PBE+D3 run on cuprous oxide (Cu2O) in Pn-3m, +3% uniaxial strain along [111] (remark: without LO-TO splitting) finished: maximum zone-center phonon frequency (no LO-TO splitting) = 636 cm-1 [measured: unstrained Cu2O (cuprite, Pn-3m): highest zone-centre phonon = 605 cm⁻¹ (single crystal, infrared reflectance with Kramers-Kronig transformation)]
PET-OMat-S (machine-learned potential) run on tin selenide (SnSe), 2D form finished: formation energy per atom = -0.4 eV atom⁻¹
PET-OMat-S (machine-learned potential) run on GaAl3As3Sb in Ima2 finished: compression modulus = 59 GPa
revPBE+D3(BJ) run on Cd2Zn3S4Se in R3m finished: average electron effective mass = 0.15 mₑ
rev-vdW-DF2 run on actinium chloride (AcCl3) in P6_3/m, on the lattice of AcBr3 finished: calculated minimum direct energy gap = 5.123 eV
PBE run on AuCuHgI4 in P222 (remark: without LO-TO splitting) finished: maximum zone-center phonon frequency (no LO-TO splitting) = 128 cm-1
PBE run on NbMoO5 in Amm2 (remark: doubtful) finished: mean density of states in a window of roughly ±0.2 eV centred on E_F = 0.241 states/eV per atom
WC run on MgZn5O6 in P-3m1, -1% uniaxial strain along [11-20] finished: average electron effective mass = 0.22 mₑ
TPSS run on LaZr3Si4 in Pm, -2.25% biaxial strain in the (001) plane finished: mean density of states in a window of roughly ±0.2 eV centred on E_F = 0.428 states/eV per atom
PBEsol run on RuCuAl4 in P21/m, +3% uniaxial strain along [001] finished: maximum distance from Al to its first-shell neighbors = 3.128 Å
PBEsol run on PtNi4 in C2/m, spins alternating (010) planes finished: largest local spin magnetic moment μ_spin = 0.000 μ_B, ΔE relative to the ferromagnetic (FM) start = 45.04 meV per Ni atom
HSE06@PBE run on La2YAl3O9 in P4/mmm, +1.5% biaxial strain in the (001) plane finished: calculated VBM–CBM gap = 4.7 eV
PBEsol run on GeZnTe2 in I4/mcm finished: mean density of states in a window of roughly ±0.2 eV centred on E_F = 0.401 states/eV per atom
MACE-MPA-0 (machine-learned potential) run on SnSi3C4 in P-43m, -1.2% uniaxial strain along [111] finished: atomic volume = 12 Å³/atom
B3PW91 run on rhombohedral potassium niobate finished: calculated minimum direct energy gap = 4.674 eV
PET-OMat-S+D3(BJ) (machine-learned potential) run on KBSi2O6 in P212121, +3% uniaxial strain along [001] finished: energy relative to the unstrained structure = 4.838 meV/atom, uniaxial stress (+ tensile, − compressive) = 4.223 GPa